DFT results

* GaVO4 (space group Cmcm), temperature: 300: r2SCAN lattice thermal conductivity in its best direction at 300 K by the Boltzmann equation in r2SCAN 15.22 W/(m K), mean lattice thermal conductivity with one isotope of each element at 300 K by the Boltzmann equation in r2SCAN 12.77 W/(m K), share of the heat-carrying phonons' scattering that is by four-phonon collisions at 300 K by the Boltzmann equation in r2SCAN 3.7 %, free path beyond which half of the heat is carried at 300 K by the Boltzmann equation in r2SCAN 55.1 nm, lattice thermal conductivity along a at 300 K by the Boltzmann equation in r2SCAN 15.22 W/(m K), lattice thermal conductivity along b at 300 K by the Boltzmann equation in r2SCAN 11.80 W/(m K)
* Na6Ni3MnSb2O12 (space group P2): derived from displacements and Berry phases for the dielectric response (r2SCAN+U) mean frequency of the polar vibrations 308 cm⁻¹
* chalcopyrite-type ZnGeP2: r2SCAN+rVV10 lattice thermal conductivity along a at 300 K by the Boltzmann equation in r2SCAN 44.03 W/(m K), lattice thermal conductivity along b at 300 K by the Boltzmann equation in r2SCAN 44.03 W/(m K), lattice thermal conductivity along c at 300 K by the Boltzmann equation in r2SCAN 42.58 W/(m K), free path beyond which half of the heat is carried at 300 K by the Boltzmann equation in r2SCAN 494.7 nm, mean lattice thermal conductivity with one isotope of each element at 300 K by the Boltzmann equation in r2SCAN 47.69 W/(m K), share of the heat-carrying phonons' scattering that is by four-phonon collisions at 300 K by the Boltzmann equation in r2SCAN 9.4 %; vs experiment: thermal conductivity = 35 W/(m K) (in the basal plane, 300 K), thermal conductivity = 36 W/(m K) (chalcopyrite, single crystal, along c)
* SiPN3 (space group P21): r2SCAN shear modulus 117 GPa, Young's modulus 277 GPa
* GdVO4 (space group I41/amd): HSE06, on the structure from r2SCAN+U, of the electrons alone, at long wavelengths refractive index 1.957, birefringence 0.184
* La4Ga2Sn5 (space group C2/m): r2SCAN calculated band gap 0.0 eV
* La4Zn2O (space group I4/mmm): r2SCAN, for the best-conducting or the mean polarisation (remark: above a zero of ε1 at 0.39 eV that is too damped to count) energy of the lowest plasmon for the best-conducting or the mean polarisation 11.59 eV
* ZnBeTe2 (space group P-4m2): AMSET without the carriers' screening of phonons (r2SCAN's bands fitted to HSE06's, with spin-orbit coupling) Seebeck coefficient with 10¹⁹ electrons per cm³ at 600 K by AMSET -286 μV/K, rate at which polar phonons scatter electrons in the pure crystal at 600 K 66.5 per ps, share of polar phonons in the pure crystal's scattering of electrons at 600 K 94 %, conductivity with 10¹⁹ electrons per cm³ at 600 K by AMSET 70 S/cm
* ZnGaPS (space group R3m): an independent-particle absorption spectrum (r2SCAN, shifted to HSE06's gap) calculated height of the onset of absorption above the band gap 0.44 eV, birefringence at 589 nm 0.057, refractive index at 589 nm 2.79
* Ba6Ga2O8(O2) (space group I4/m): a learned potential, harmonic, on a structure that the potential relaxed and DFT didn't lowest optical phonon at Γ (negative if imaginary) by a learned potential 34 cm⁻¹, highest phonon at Γ without the LO shift by a learned potential 981 cm⁻¹, lowest phonon among the waves that double the cell (negative if imaginary) by a learned potential 38 cm⁻¹, most imaginary phonon (negative, or 0 if there is none) by a learned potential 0 cm⁻¹, top of the phonon spectrum by a learned potential 981 cm⁻¹, mean phonon frequency by a learned potential 262 cm⁻¹
* ordered Ga0.5Al0.5N (space group Pna21): HSE06 (remark: with a line 97% as strong at 583 cm⁻¹) frequency of the strongest infrared line in HSE06 610 cm⁻¹
* CaLaMnTaO6 (space group Pc): r2SCAN+U formation energy -3.3 eV/atom